First-principles data

Ru3Si (space group Fm-3m)
functional: DFT-HSE06
magnetic moment per atom: 1.0 μB per atom

Mn$_{6}$AlGa (space group P$\bar{4}$m2), lattice fixed to that of V$_{6}$AlGa
functional: DFT-r2SCAN
magnetic moment per atom: 2.5 μB per atom

HfTa$_{2}$TiO$_{8}$ (space group P2/m), at a pressure of 7.5 GPa
functional: DFT-r2SCAN
magnetic moment per atom: 0.2 μB per atom

MnFeSn (space group Pnma), -3.6% biaxial strain in the (001) plane, other dimensions held
functional: DFT-r2SCAN
magnetic moment per atom: 1.8 μB per atom

Mn$_{4}$CoPtNi$_{4}$ (space group P4/m), under biaxial strain of +3% in the (001) plane
functional: rev-vdW-DF2+SOC
remark: not the ground state
magnetic moment per atom: 1.7 μB per atom

Fe$_{3}$B$_{2}$ (space group P4/mbm)
functional: TASK
magnetic moment per atom: 1.5 μB per atom

Ba₂LaRuO₆ (barium lanthanum ruthenium oxide) (space group R3̄)
functional: DFT-HSE06
magnetic moment per atom: 0.3 μB per atom

Mg$_{2}$Co$_{2}$Pb (space group P4/mbm)
functional: DFT-HSE06
remark: doubtful: the cell isn't fully relaxed
magnetic moment per atom: 0.7 μB per atom

V$_{2}$Nb$_{2}$S$_{5}$Se$_{3}$ (space group Pm), ferromagnetic
functional: rev-vdW-DF2
magnetic moment per atom: 0.1 μB per atom

Co$_{3}$Ni$_{2}$ (space group P4/mmm)
functional: vdW-DF-cx
magnetic moment per atom: 1.2 μB per atom
experimental value: Co0.6Ni0.4 (alloy, Fm-3m): saturation moment per atom 1.33 μB

Fe$_{5}$Ge$_{2}$ (space group Ibam), under biaxial strain of -1% in the (001) plane
functional: DFT-PBEsol
magnetic moment per atom: 1.2 μB per atom

CoRhCl$_{6}$ (space group R$\bar{3}$), at a pressure of 12 GPa
functional: DFT-PBEsol
magnetic moment per atom: 0.0 μB per atom

Zr$_{2}$TiVS$_{8}$ (space group P$\bar{3}$m1), at a pressure of 2 GPa
functional: SCAN
magnetic moment per atom: 0.1 μB per atom

C15 UAl$_{2}$, +3% [001] uniaxial strain
functional: DFT-r2SCAN
magnetic moment per atom: 1.0 μB per atom

CrPt$_{4}$Zn (space group P4/mmm)
functional: DFT-PBEsol
remark: not the ground state
magnetic moment per atom: 0.1 μB per atom

Ti$_{5}$Pb$_{4}$ (space group I4/mmm), lattice fixed to that of Ti$_{5}$In$_{4}$
functional: DFT-r2SCAN
magnetic moment per atom: 0.1 μB per atom

Ca$_{2}$CuAgMnO$_{2}$S$_{2}$ (space group I$\bar{4}$m2)
functional: OFR2
magnetic moment per atom: 0.4 μB per atom

Sr$_{2}$FeCrSe$_{6}$ (space group Fm$\bar{3}$m), at a pressure of 4 GPa
functional: LAK
magnetic moment per atom: 0.7 μB per atom

UIr$_{3}$B$_{2}$ (space group P6/mmm), +1% [0001] uniaxial strain
functional: OFR2
magnetic moment per atom: 0.3 μB per atom

EuAgAl$_{3}$ (space group I4mm)
functional: HSEsol
magnetic moment per atom: 1.4 μB per atom

KRuBi2O6 (space group R3), -3.6% biaxial strain in the (0001) plane, other dimensions held
functional: DFT (LDA)
magnetic moment per atom: 0.0 μB per atom

hcp Ni (space group P6$_{3}$/mmc), +0.75% shear deformation between [0001] and [1$\bar{1}$00]
functional: LAK
magnetic moment per atom: 0.7 μB per atom
experimental value: unstrained Ni (Fm-3m): saturation moment per atom 0.6 μB (bulk value)

Co$_{3}$CuNi$_{4}$ (space group Cm)
functional: DFT-PBEsol
magnetic moment per atom: 0.9 μB per atom

Co2Pt2PdNi (space group P4mm), +0.75% biaxial strain in the (001) plane
functional: mBEEF
magnetic moment per atom: 1.0 μB per atom

CuFeO2 (space group C2/m), +2.4% biaxial strain in the (001) plane
functional: DFT-PBEsol
magnetic moment per atom: 0.0 μB per atom
experimental value: unstrained CuFeO2 (delafossite, rhombohedral, R-3m): saturation moment per atom 1.25 μB (powder, in a saturating field, 8 K, pulsed-field magnetization)

BaV$_{3}$O$_{8}$ (space group C2/m)
functional: BEEF-vdW
magnetic moment per atom: 0.1 μB per atom

Fe$_{13}$Ge$_{3}$ (space group Pm$\bar{3}$m), -1.5% [110] uniaxial strain
functional: DFT-HSE06
magnetic moment per atom: 2.3 μB per atom

WCo$_{4}$Au$_{4}$ (space group Cm), lattice fixed to that of WCo$_{4}$Rh$_{4}$
functional: DFT-HSE06
magnetic moment per atom: 0.8 μB per atom

CrN (space group I4/mmm), +2% biaxial strain in the (110) plane
functional: DFT-PBEsol
magnetic moment per atom: 0.0 μB per atom

Co$_{2}$AlSn (space group P4/mmm), ordered P4/mmm structure with 67% unlike-atom pairs
functional: DFT-PBEsol
magnetic moment per atom: 0.3 μB per atom

Co$_{3}$Mn$_{2}$Ru$_{2}$Ni (space group P$\bar{4}$m2)
functional: DFT-PBEsol
magnetic moment per atom: 0.6 μB per atom

Cs$_{2}$FeBrF$_{6}$ (space group I4/mmm), +2.4% axial strain along [110] at fixed cross-section
functional: rMS-RPBEl
magnetic moment per atom: 0.3 μB per atom